{"formula": "CuAlSTe", "sg": "#9", "case": "(001) in-plane biaxial strain of +2%", "xc": "CAM-B3LYP+SOC", "computed minimum vertical band gap [eV]": 5.056}
{"formula": "MgCd₂Zn₃Se₆", "sg": "#25", "xc": "PBEsol", "computed minimum vertical band gap [eV]": 1.016}
{"formula": "Li₂HgSiSe₂Te₂", "sg": "#42", "case": "shear strain of +3.6% between the [010] and [100] directions", "xc": "DSH+SOC", "computed minimum vertical band gap [eV]": 1.611}
{"formula": "MgCd₂S₃", "sg": "#71", "case": "shear strain of +4.5% between the [010] and [001] directions", "xc": "revTPSS", "computed minimum vertical band gap [eV]": 0.946}
{"formula": "α-germanium monoselenide", "sg": "#62", "xc": "HSE06", "computed minimum vertical band gap [eV]": 1.411, "experiment": "smallest direct gap = 1.15 eV (single crystal, room-temperature absorption)"}
{"formula": "bismuthinite (bismuth trisulfide)", "case": "uniaxially strained by -2.4% along [001]", "xc": "HSE06+D3(BJ)", "computed minimum vertical band gap [eV]": 1.824, "energy difference ΔE with respect to the unstrained lattice [meV atom⁻¹]": 2.813, "uniaxial stress (tension positive) [GPa]": -1.602, "experiment": "Bi2S3 (Pnma): smallest direct gap = 1.7 eV (electrodeposited film)"}
{"formula": "BeCu₂Cl₄", "sg": "#121", "case": "at a pressure of 16 GPa", "xc": "HSE12s", "computed minimum vertical band gap [eV]": 5.004}
{"formula": "barium calcium tungstate (Ba₂CaWO₆)", "sg": "#12", "case": "uniaxially strained by -1% along [001]", "xc": "LDA", "computed minimum vertical band gap [eV]": 2.851, "experiment": "unstrained Ba2CaWO6 (I4/m): band gap = 3.6 eV (powder, diffuse reflectance)"}